We ran DFT (PBEsol) on ordered InGa₀.₅Al₀.₅Se₃ (space group P6̄m2, no. 187) (external pressure of 0.5 GPa) and found that its change in volume is -0.740 %. We ran optB88-vdW on Zn2SSe (space group P-4m2) and found that its formation energy is -0.83 eV/atom. When PbSnO2 (space group P4mm) (+1.5% uniaxial strain along [110]) is calculated with DFT (r2SCAN), the computed smallest direct gap is 2.138 eV. We ran DFT (PBE) on Cd₄HfSnO₈ (space group P2/m, no. 10) (-1% (010) biaxial strain) and found that its mean electron effective mass is 0.18 m_e. When Sr₂CuO₂I₂ (space group I4/mmm, no. 139) (uniaxial strain ε = -0.8% along [110]) is calculated with PBE+D3(BJ) (remark: doubtful), the density of states within about 0.2 eV of the Fermi level is 0.146 states/eV per atom. When ordered GaAs₀.₅Sb₀.₅ (space group P3m1, no. 156) is calculated with DFT (PBEsol), the lowest optical phonon at the zone centre (negative if imaginary) is 40.03 cm⁻¹. When SnPbSSe (space group P3m1) is calculated with GW (G0W0@LDA), the computed smallest direct gap is 0.915 eV. We ran DFT (PBE) on IrCo₃ (space group Cmc2₁, no. 36) (-0.8% (001) biaxial strain) and found that its density of states within about 0.2 eV of the Fermi level is 1.159 states/eV per atom, its spin polarisation near the Fermi level is -14.94 %, its largest spin moment on one atom is 1.706 μB, its energy relative to the unstrained cell is 2.398 meV/atom and its mean in-plane stress, positive in tension is -3.548 GPa. When LaPdSn (space group F-43m) is calculated with MACE-MPA-0 (machine-learned potential) (remark: without LO-TO splitting), the highest zone-center phonon frequency is 111 cm-1. We ran hybrid DFT (HSE06) on CsOs₂O₆ (space group Fd3̄m, no. 227) and found that its computed band gap is 0.00 eV. Experimentally, it has a band gap of 0 eV (β-pyrochlore, a metal, no gap). We ran GLLB-SC on ordered In₀.₇₅Ga₀.₂₅Se (space group P3m1, no. 156) and found that its computed band gap is 0.87 eV. When ordered Ge₀.₁₂₅Si₀.₈₇₅ (space group Amm2, no. 38) is calculated with PET-OMat-S (machine-learned potential) (remark: without LO-TO splitting), the highest zone-center phonon frequency is 496 cm-1. We ran revPBE on ordered MnZr₀.₅Ti₀.₅O₃ (space group R3, no. 146) (-0.75% (0001) biaxial strain) and found that its net magnetic moment is 0.00 μB/atom. We ran DFT (PBE) on CaGaGeH (space group P3m1) (+1% biaxial strain in the (0001) plane) (remark: without LO-TO splitting) and found that its highest zone-center phonon frequency is 1154 cm-1. When Cu₃Fe₃MoO₈ (space group R3̄m, no. 166) is calculated with PBE+U, the net magnetic moment is 0.86 μB/atom. We ran rSCAN on MgPdTe4 (space group P21/c) (remark: doubtful: it includes the strain energy of another functional's geometry) and found that its formation energy is -0.43 eV/atom. We ran DFT (r2SCAN) on FeNiB₂ (space group Amm2, no. 38) (uniaxial strain ε = +2.4% along [010]) and found that its density of states within about 0.2 eV of the Fermi level is 0.263 states/eV per atom, its mean Fermi velocity is 4.666 10⁵ m/s, its spin polarisation near the Fermi level is 21.22 % and its largest spin moment on one atom is 1.487 μB. We ran DFT (PBEsol) on ZrO2 (space group P42/nmc) (+3.6% uniaxial strain along [110], other dimensions held) and found that its mean electron effective mass is 0.73 m_e. When praseodymium(III) oxide (space group P3̄m1, no. 164) (uniaxial strain ε = +0.5% along [0001]) is calculated with SevenNet-0 (machine-learned potential), the volume is 16.2 Å³/atom. In the lab, unstrained Pr2O3 (P321) shows a volume of 15.40 Å³/atom (diffraction). We ran PET-OMAD-S (machine-learned potential) on YScAuGa (space group P42/mmc) and found that its volume is 20.5 Å³/atom. When ordered W₀.₇₅Mo₀.₂₅SSe (space group Cm, no. 8) is calculated with PBE+D3(BJ), the shortest distance from Se to its first shell of neighbours is 2.524 Å and the longest distance from Se to its first shell of neighbours is 2.539 Å. We ran DFT (r2SCAN) on HfZrCrN₃ (space group I4mm, no. 107) and found that its net magnetic moment is 0.47 μB/atom. We ran DFT (r2SCAN) on AgCu₂In (space group F4̄3m, no. 216) (external pressure of 6 GPa) and found that its lattice constant a is 6.186 Å, its density is 9.817 g/cm³, its mean distance to the nearest neighbour is 2.678 Å and its mean distance from the In site to its 8 nearest neighbours is 2.678 Å. When WC-type NbN (space group P-6m2) is calculated with PET-OMAD-S (machine-learned potential), the volume is 10.7 Å³/atom. In the lab, it shows a volume of 10.44 Å³/atom (diffraction).